Simulation summary

In experiments on LiTaO3 (R3c), the band gap is 4.7 eV.
Q: What does DFT-PBE give for ferroelectric LiTaO3 (R3c)?
A: The calculated VBM–CBM gap is 3.69 eV.

Q: What does DFT-PBE give for substitutional boron on the phosphorus site (site 1 of 2) in Mn2 P1 (P-62m) (1 in 9)?
A: The DOS within ~0.4 eV of E_F is 0.827 states/eV per atom, the spin polarisation near the Fermi level is 24.57 %, the net spin magnetic moment per cell is 28.84 μ_B and the largest single-site spin moment (m_max) is 2.526 μ_B.

Task: estimate the DFT-PBE result for substitutional indium on the zinc site in ordered Mg0.75Zn0.25O (C2/m) (1 in 4).
Answer: substitution energy E_sub 2.31 eV

Task: estimate the PW91 result for Bi1 In1 N1 Sc1 (P3m1).
Answer: DOS within ~0.2 eV of E_F 0.429 states/eV per atom and Fermi-surface average of v_F 4.118 10⁵ m/s

In experiments on CdS (P63mc), the work function is 4.7 eV.
Task: estimate the DFT (LDA) result for the (110) surface of rock-salt CdS (Fm-3m) (13.4 Å film).
Answer: work function φ 5.04 eV

Task: estimate the DFT-r2SCAN result for a neutral iridium antisite on the rhenium site (site 1 of 2) in Ir1 Re3 (I4/mmm) (32-atom cell).
Answer: DOS within ~0.4 eV of E_F 0.739 states/eV per atom

Task: estimate the TPSS result for the (100) surface plane of Bi1 O8 Si2 Ta1 (I-4m2) (10.3 Å film).
Answer: EA 4.18 eV

In the lab, GeS (Pnma) shows a = 10.481, b = 3.646, c = 4.299 Å (diffraction, on the paper's own axes) and a density of 4.24 g/cm³ (single crystal, 298 K).
Q: What does rev-vdW-DF2 give for orthorhombic GeS?
A: The cell parameter a is 10.56 Å, the b is 3.687 Å, the c-axis length is 4.266 Å, the mass density is 4.187 g cm⁻³, the nearest-neighbor distance averaged over all atoms is 2.460 Å and the average interlayer distance d is 5.279 Å.

Q: What does DFT-r2SCAN give for As substituting for S (next to 2 Zr) in CaZrS3 (Pnma) (1 in 24) (remark: doubtful: it includes the strain energy of another functional's geometry)?
A: The substitution energy E_sub is 2.71 eV.

Task: estimate the AM05 result for the (010) surface plane of Cr1 Fe1 Te2 (Imm2) (17.1 Å film) (remark: doubtful: it includes the strain energy of another functional's geometry).
Answer: surface energy 0.83 J m⁻²

Q: What does DFT-PBEsol give for the (100) surface plane of α-KHF2 (I4/mcm) (8.4 Å film)?
A: The EA is 1.42 eV.

Q: What does DFT-PBE give for Li2TaNbO6 (R3)?
A: The energy relative to the composition-weighted average of LiTaO3 and LiNbO3 in their R3c forms is 2.261 meV atom⁻¹.

Q: What does DFT (LDA) give for the (100) surface of Ag2GeS3 (Cmc21) (5.8 Å film) (remark: doubtful: it includes the strain energy of another functional's geometry)?
A: The surface energy is 0.34 J m⁻².

Task: estimate the DFT-PBE result for gamma-Ge3N4.
Answer: average high-frequency dielectric constant 7.135

Q: What does RPBE give for the (100) surface plane of O2 Sn1 (P4_2/nmc) (7.2 Å film) (remark: doubtful: it includes the strain energy of another functional's geometry)?
A: The surface energy is 0.61 J m⁻².

Q: What does MACE-MPA-0 (machine-learned potential) give for ordered Sr0.5Ca0.5Fe2As2 (Cmmm)?
A: The average volume per atom is 17.4 Å³ per atom.

Q: What does MACE-MPA-0+D3(BJ) (machine-learned potential) give for the (001) surface of HfTiO4 (P2/c) (10.3 Å film)?
A: The surface energy is 1.32 J m⁻².

Q: What does DFT-PBEsol give for the (110) surface plane of B2 IrAl (4.2 Å film)?
A: The nearest-neighbor distance averaged over all atoms is 2.583 Å, the geometric slab thickness excluding atomic radii is 2.213 Å and the minimum nearest-neighbour distance is 2.583 Å.

Task: estimate the MACE-MPA-0 (machine-learned potential) result for Be1 Mg3 O4 (Cm) (remark: doubtful: the cell and its end members may not have kept one structure).
Answer: energy relative to the composition-weighted average of BeO and MgO in their P63mc forms 103.2 meV atom⁻¹

As measured, BaTiO3 (Amm2) has a = 3.99, b = 5.669, c = 5.682 Å (diffraction, on the paper's own axes).
Task: estimate the DFT-PBEsol result for BaTiO3 (Amm2) (under -2.4% of biaxial strain in the (001) plane).
Answer: cell parameter a 3.860 Å, b 5.519 Å and c-axis length 5.782 Å

Task: estimate the DFT-PBEsol result for the neutral indium self-interstitial in ordered InSb0.75As0.25 (P-43m) (32-atom cell).
Answer: max. displacement of host atoms 0.272 Å

Q: What does DFT-HSE06 give for the (110) surface plane of O4 Si1 Ti1 (Imm2) (4.9 Å film)?
A: The EA is 5.32 eV.

Q: What does SevenNet-0 (machine-learned potential) give for the (100) surface plane of Ge1 Ni1 Pd1 Si1 (Pmn2_1) (6.9 Å film)?
A: The surface energy is 0.90 J m⁻².

Q: What does DFT (LDA) give for the neutral fluorine self-interstitial in cubic ZnZrF6 (32-atom cell)?
A: The net spin magnetic moment per cell is 1 μ_B and the largest single-site spin moment (m_max) is 0.473 μ_B.